Computed values

| Formula | Space group | System | Functional | Remark | Volume per atom [Å^3/atom] | lab value |
|---|---|---|---|---|---|---|
| Fe₂MnNi | P4/mmm, tetragonal | - | MEAM (force field) | - | 11.8 | - |
| ordered CaZr₀.₅Ti₀.₅O₃ | P4/mmm, tetragonal | - | MACE-MPA-0 (machine-learned potential) | - | 13.1 | - |
| γ-HMnO2 | P21/c | - | r2SCAN | - | 8.4 | volume = 8.45 Å³/atom (diffraction) |
| C₄DyLaNi₂ | Amm2, orthorhombic | -1.2% (001) biaxial strain | SevenNet-l3i5 (machine-learned potential) | - | 12.9 | - |
| ordered In₀.₅Ga₀.₅As₀.₅Sb₀.₅ | P3m1, trigonal | +0.5% (0001) biaxial strain | PET-MAD-S 1.6 (machine-learned potential) | - | 29.0 | - |
| HfZrTiN3 | P3m1 | +1.5% biaxial strain in the (0001) plane | PET-OMat-S (machine-learned potential) | - | 11.4 | - |
| ordered Ga₀.₄In₀.₂Al₀.₄N | R3m, rhombohedral | -2% (0001) biaxial strain | PBE | - | 9.7 | - |
| ordered In₀.₅Al₁.₅O₃ | R3, rhombohedral | -1% (0001) biaxial strain | PBEsol+D3(BJ) | - | 9.3 | - |
| InN | F-43m, cubic | - | PET-MAD-S 1.6 (machine-learned potential) | - | 15.6 | InN (P63mc): volume = 15.39 Å³/atom (diffraction) |
| Pb₃SSe₂ | C2/m, monoclinic | +2.4% (001) biaxial strain | r2SCAN | - | 29.2 | - |
| O₆Si₂Sn | C2, monoclinic | +0.75% (001) biaxial strain | rigid-ion Morse (force field) | - | 15.0 | - |
| Sn3P4 | P63/m | - | r2SCAN | - | 29.6 | - |
| Au₃Be₃CdMn | R3, rhombohedral | - | PET-OMat-S (machine-learned potential) | - | 14.5 | - |
| Al₂C₂Nb₃Zr | P3m1, trigonal | pressure: 3 GPa | LDA | - | 14.5 | - |
| AuCu₃Mg₂ | R-3m, rhombohedral | - | PBE | - | 15.7 | - |
| SrHfSb2Te2 | P4mm | - | WC | - | 27.6 | - |
| NbPdGe | P4/nmm | - | PBEsol | - | 16.3 | - |
| Ir₇Ni | C2/m, monoclinic | +2.4% (100) biaxial strain | TPSS | - | 14.4 | - |
| La5Pb3 | P63/mcm | - | PBE | - | 35.6 | - |
| O₂Sn | P2₁3, cubic | - | MACE-MPA-0 (machine-learned potential) | - | 23.4 | O2Sn (P42/mnm): volume = 11.92 Å³/atom (diffraction) |
| BiMg₃Sb | P3m1, trigonal | -0.8% (0001) biaxial strain | PBE | - | 27.7 | - |
| CaF₆InLi | P-31c, trigonal | - | PET-MAD-S 1.6 (machine-learned potential) | - | 13.2 | - |
| AgAl₂Cu₄Ni | R3m, rhombohedral | under uniaxial strain of +1.6% in the [11-20] direction | EAM (force field) | - | 13.8 | - |
| OSTi | Cmmm, orthorhombic | - | PBE | - | 14.4 | - |
| MoPb2 | P6222 | - | PET-OMat-S (machine-learned potential) | - | 22.5 | - |
| MnO₂Zn | P3m1, trigonal | -1.5% (0001) biaxial strain | PBEsol | - | 12.3 | - |
| ordered MgSn₀.₅Si₀.₅O₃ | R3, rhombohedral | - | PBE | - | 10.3 | - |
| S | P3121 | - | r2SCAN | doubtful: it relaxed to a cell whose proportions differ from the given one's by over 8% | 27.6 | S (Fddd): volume = 25.52 Å³/atom (diffraction) |
| 1T-VTe2 | P-3m1 | - | PBE+D3(BJ) | - | 23.4 | VTe2 (C2/m): volume = 24.47 Å³/atom (diffraction) |
| TaNbC2 | P-6m2 | at 5 GPa | PET-OMAD-S (machine-learned potential) | - | 12.7 | - |
| rock-salt BaTe | Fm-3m | -2.4% uniaxial strain along [001] | PBE | - | 43.7 | unstrained BaTe (Fm-3m): volume = 42.62 Å³/atom (diffraction) |
| ordered Zr₀.₇₅Ti₀.₂₅Se₂ | Pmm2, orthorhombic | - | PBEsol | - | 25.7 | - |